{"formula": "Sr2As5P", "sg": "Cm", "xc": "LDA", "volume per atom [Å³ per atom]": 23.1}
{"formula": "AuAg4Al", "sg": "Cmmm", "case": "(010) surface, 12.5 Å film", "xc": "mBEEF", "density of states N(E) averaged over approximately E_F ± 0.2 eV [states/eV per atom]": 0.300}
{"formula": "InGaAl2B2P6", "sg": "P1", "xc": "WC", "remark": "doubtful: it includes the strain energy of another functional's geometry", "excess enthalpy over a mechanical mixture of Cm InAlBP₃ and Cm GaAlBP₃ [meV atom⁻¹]": 5.430}
{"formula": "Co4ZnGa3", "sg": "R-3m", "case": "(11-20) surface, 8.0 Å film", "xc": "HISS", "calculated energy gap [eV]": 0.00}
{"formula": "ZnNi₄(101̄1) surface", "sg": "No. 166", "case": "8.6 Å film", "xc": "MACE-MPA-0 (machine-learned potential)", "specific surface energy [J m⁻²]": 2.19}
{"formula": "InAuBa₂O₄", "sg": "No. 123", "case": "neutral In on the Au site (In_Au), 32-atom cell", "xc": "r2SCAN+rVV10", "calculated widest band gap in the vicinity of the Fermi level [eV]": 0.459, "calculated electronic gap between occupied and empty levels [eV]": 0.242}
{"formula": "Al₂MnMo₃C₂(112̄0) surface", "sg": "No. 156", "case": "7.4 Å film", "xc": "PBEsol", "specific surface energy [J m⁻²]": 2.73}
{"formula": "HfAu", "sg": "No. 129", "case": "neutral O in an interstitial position (Oᵢ), 32-atom cell, from the pure elements", "xc": "MACE-MPA-0 (machine-learned potential)", "formation energy E_f [eV]": -4.40}
{"formula": "L12 NbRu3", "sg": "Pm-3m", "case": "Ta substituting for Nb, 1 in 8", "xc": "r2SCAN", "unit cell dimension a [angstrom]": 3.872, "average distance from the impurity site to the 12 nearest atoms [angstrom]": 2.735, "atomic volume change ΔΩ/Ω_0 [%]": 0.001}
{"formula": "NiIr₂ScB", "sg": "No. 123", "case": "neutral vacancy on the B sublattice (V_B), 30-atom cell, from the pure elements", "xc": "PBEsol", "formation energy E_f [eV]": 0.47}
{"formula": "SnSb₃", "sg": "No. 25", "xc": "HSEsol", "remark": "doubtful: the cell may not be fully relaxed", "density of states N(E) averaged over approximately E_F ± 0.4 eV [states/eV per atom]": 0.418}
{"formula": "HgCu₂GeSe₂Te₂(110) surface", "sg": "No. 42", "case": "6.0 Å film", "xc": "HSE12", "CBM depth below vacuum [eV]": 4.37}
{"formula": "Zn₃Hf₃N", "sg": "No. 227", "case": "Ge on the Zn site (Ge_Zn) (6-fold site), 1 in 12", "xc": "r2SCAN", "unit cell dimension a [angstrom]": 11.96, "average distance from the impurity site to the 6 nearest atoms [angstrom]": 2.641, "atomic volume change ΔΩ/Ω_0 [%]": 0.420}
{"formula": "wurtzite AlAs", "sg": "P63mc", "xc": "SG4", "volume per atom [Å³ per atom]": 22.7, "experimental value": "AlAs (F-43m): volume 22.67 Å³/atom (diffraction)"}
{"formula": "GaAuGeSe₄", "sg": "No. 5", "xc": "r2SCAN+D3(BJ)", "remark": "doubtful", "hole effective mass m_h* harmonically averaged over directions [m_e]": 0.279}
{"formula": "RuNiAl", "sg": "Cmcm", "case": "(001) surface, 5.7 Å film", "xc": "PBEsol", "specific surface energy [J m⁻²]": 2.29}
{"formula": "PdAu6Sn", "sg": "P-6m2", "case": "Al substituting for Sn, 1 in 6", "xc": "r2SCAN", "substitution energy E_sub [eV]": -0.84}
{"formula": "Ta5W4Zn", "case": "(101) film, about 13 Å thick ({510} on the underlying cubic axes), with Nb for the outermost Ta", "xc": "HISS", "calculated energy gap [eV]": 0.00}
{"formula": "KRbSe₅", "sg": "No. 8", "xc": "HLE16", "ε_∞ (isotropic average)": 6.054, "polarization-averaged long-wavelength refractive index": 2.461}
{"formula": "Ni2TeSe3", "sg": "R-3m", "case": "sheet, 1 layer", "xc": "r2SCAN+D3(BJ)", "E_f [eV per atom]": -0.17}
{"formula": "HfCoFeSi₂", "sg": "No. 119", "xc": "PBEsol", "density of states N(E) averaged over approximately E_F ± 0.2 eV [states/eV per atom]": 0.523, "isotropic shear modulus μ (Hill approximation) [GPa]": 111.4, "Young's modulus E in the Hill approximation [GPa]": 283.0, "elastic stiffness coefficient c11 [GPa]": 329.4, "elastic stiffness coefficient c12 [GPa]": 149.0, "elastic stiffness coefficient c13 [GPa]": 134.6}
{"formula": "BTO(010) surface", "sg": "No. 15", "case": "10.8 Å film", "xc": "r2SCAN", "calculated direct band gap [eV]": 4.273, "experimental value": "bulk BaTiO3 (tetragonal, P4mm): smallest direct gap 3.13 eV (single crystal, 298 K, from k^2 extrapolation, optical absorption edge)"}
{"formula": "HgBeS₂", "sg": "No. 160", "xc": "MACE-MPA-0 (machine-learned potential)", "volume per atom [Å³ per atom]": 20.2}
{"formula": "AlScGe(100) surface", "sg": "No. 12", "case": "8.2 Å film", "xc": "LDA", "WF [eV]": 3.40}
{"formula": "Heusler Co₂FeGe", "sg": "No. 225", "case": "Cr on the Co site (Cr_Co), 1 in 16", "xc": "PBEsol", "density of states N(E) averaged over approximately E_F ± 0.4 eV [states/eV per atom]": 1.035, "spin polarization near the Fermi level [%]": -53.28, "total spin moment per cell [μB]": 42.08, "largest atomic spin magnetic moment [μB]": 2.848}
{"formula": "ZnPd₆Co", "sg": "No. 123", "case": "neutral vacancy on the Zn sublattice (V_Zn), 32-atom cell", "xc": "HSE06", "remark": "doubtful", "total spin moment per cell [μB]": 17.31}
{"formula": "WTiN", "sg": "No. 109", "case": "S on the N site (S_N), 1 in 10", "xc": "PBEsol", "substitution energy E_sub [eV]": 2.91}
{"formula": "bismuth(III) selenide(0001) surface", "sg": "No. 167", "case": "9.7 Å film", "xc": "HSE06", "nearest-neighbor distance averaged over all atoms [angstrom]": 2.785, "distance between the top and bottom atomic planes of the slab [angstrom]": 8.129, "minimum atomic pair distance r_min [angstrom]": 2.687}
{"formula": "ordered YSc₂.₅In₀.₅N₄", "sg": "No. 160", "case": "neutral vacancy on the Y sublattice (V_Y) (site 2 of 2), 48-atom cell", "xc": "DD-r2SCANH", "remark": "doubtful: the moment doesn't fit the electron count, so bands are partly filled on this k-mesh", "calculated widest band gap in the vicinity of the Fermi level [eV]": 1.210, "calculated electronic gap between occupied and empty levels [eV]": 0.000, "total spin moment per cell [μB]": 2, "largest atomic spin magnetic moment [μB]": 0.432}
{"formula": "Pd3NiCu2", "sg": "P4/mmm", "xc": "HSE06", "remark": "doubtful: it includes the strain energy of another functional's geometry", "E_f [eV per atom]": -0.19}
{"formula": "Heusler GaMnCo₂(110) surface", "case": "8.0 Å film", "xc": "vdW-DF-cx", "magnetization M [μ_B/atom]": 1.05}
{"formula": "Cu₃Co₃Ti₂", "sg": "No. 69", "xc": "LDA", "remark": "doubtful: it includes the strain energy of another functional's geometry", "excess enthalpy over a mechanical mixture of Pm3̄m TiCu₃ and Pm3̄m TiCo₃ [meV atom⁻¹]": -159.4}